Compound  Symmetry  System  Method  Remark  Result  experiment
Ba3Y4O9  R3  -2.4% biaxial strain in the (0001) plane  PBEsol  -  strain normal to the (0001) plane 1.593 %  -
Sr2ZnH6  I4/mmm  -  sX-LDA  -  calculated smallest direct gap 3.324 eV  -
SnSe2  R-3m  -  rev-vdW-DF2  -  elastic constant C44 6.12 GPa; Poisson's ratio (Hill average) 0.269  -
Cs<sub>4</sub>IrS<sub>4</sub>  C2/m, No. 12  +3% uniaxial strain parallel to [100]  HSE06  not the ground state  longest distance from Cs to its first shell of neighbours 4.108 Å; mean transverse strain -1.398 %  -
CBr<sub>2</sub>Se<sub>4</sub>  Pna2<sub>1</sub>, No. 33  -  rVV10  without LO-TO splitting  top optical phonon 831 cm⁻¹  -
Pt3PdSe8  R-3m  +3.6% shear strain between [11-20] and [0001]  rev-vdW-DF2  -  density of states within about 0.4 eV of the Fermi level 0.215 states/eV per atom; energy relative to the unstrained cell 0.434 meV/atom; shear stress 0.170 GPa  -
CdSc2CSn  P4/mmm  -  HSE06  doubtful: it includes the strain energy of another functional's geometry  energy of formation -0.42 eV per atom  -
Ga<sub>6</sub>AlPSb<sub>6</sub>  Imm2, No. 44  -  PET-OMAD-S (machine-learned potential)  -  energy of formation -0.15 eV per atom  -
V<sub>4</sub>Co  Fmmm, No. 69  12 GPa  r2SCAN  -  lattice constant a 2.984 Å; lattice constant b 4.020 Å; lattice constant c 19.83 Å; density 7.336 g/cm³; mean distance to the nearest neighbour 2.425 Å; mean distance from the Co site to its 8 nearest neighbours 2.438 Å  -
Au<sub>2</sub>CuPd<sub>7</sub>Sn<sub>2</sub>  Cm, No. 8  -  r2SCAN  -  volume 15.9 Å³ per atom  -
WSn<sub>2</sub>O<sub>6</sub>  P4<sub>2</sub>/mnm, No. 136  -  r2SCAN  -  density of states within about 0.4 eV of the Fermi level 0.234 states/eV per atom  -
RaN<sub>2</sub>  C2/c, No. 15  -0.75% isotropic strain within the (010) plane  HSE06  -  calculated band gap 0.00 eV  -
Ti<sub>2</sub>Ni<sub>7</sub>  Fmmm, No. 69  -  HSE06  -  density of states within about 0.2 eV of the Fermi level 0.545 states/eV per atom  -
CoPd2PtGe8  C2  -  PET-OMat-S (machine-learned potential)  without LO-TO splitting  top optical phonon 233 cm⁻¹  -
CClN  P4/nmm, No. 129  -  LDA  -  elastic constant C11 10.51 GPa; elastic constant C12 12.10 GPa; elastic constant C13 4.19 GPa; elastic constant C33 94.97 GPa; elastic constant C44 5.68 GPa  -
Co  Fm-3m  spins up-up-down-down  PBEsol  -  net moment 0.00 μB per atom  Co (fcc, Fm-3m): saturation moment per atom = 1.7 μB (bulk phase value)
C<sub>26</sub>H<sub>18</sub>N<sub>4</sub>Ni  Cmc2<sub>1</sub>, No. 36  -  r2SCAN+rVV10  -  lattice constant a 20.31 Å; lattice constant b 12.75 Å; lattice constant c 6.836 Å; density 1.671 g/cm³; mean distance to the nearest neighbour 1.171 Å; shortest distance from C to its first shell of neighbours 1.081 Å  a = 20.428, b = 12.905, c = 6.973 Å (150 K, diffraction, on the paper's own axes)
SrMg<sub>2</sub>As<sub>2</sub>O<sub>8</sub>  R-3, No. 148  -  PBEsol  -  calculated smallest direct gap 3.370 eV  -
Ti<sub>5</sub>WZn<sub>2</sub>  I4/mmm, No. 139  -  LDA  -  energy of formation -0.13 eV per atom  -
Y<sub>3</sub>SiN  Cmcm, No. 63  -  SG4  -  density of states within about 0.2 eV of the Fermi level 0.909 states/eV per atom  -
scandium(III) oxide (Sc<sub>2</sub>O<sub>3</sub>)  Pbca, No. 61  +1.2% isotropic strain within the (100) plane  HSE06  -  lattice constant a 5.278 Å; lattice constant b 5.618 Å; lattice constant c 15.65 Å; density 3.949 g/cm³; mean distance to the nearest neighbour 2.060 Å; shortest distance from O to its first shell of neighbours 2.053 Å  unstrained Sc2O3 (cubic, Ia-3): density = 3.86 g/cm³ (293 K)
rubidium fluoride (RbF)  Fm-3m, No. 225  lattice fixed to that of CsF  PBEsol  doubtful  hole mass (harmonic mean over directions) 3.259 m_e  -
Hg<sub>2</sub>Zn<sub>5</sub>S<sub>7</sub>  I-4m2, No. 119  -3% biaxial strain parallel to (001), zero out-of-plane strain  Stillinger-Weber (force field)  -  energy relative to the unstrained cell 20.42 meV/atom; mean in-plane stress, positive in tension -5.573 GPa  -
ZrV3N4  Cmmm  -  PBEsol  -  density 6.670 g/cm³; mean distance to the nearest neighbour 2.070 Å; lattice constant a 5.932 Å; lattice constant b 8.428 Å; lattice constant c 2.989 Å; mean distance from the V site to its 6 nearest neighbours 2.083 Å  -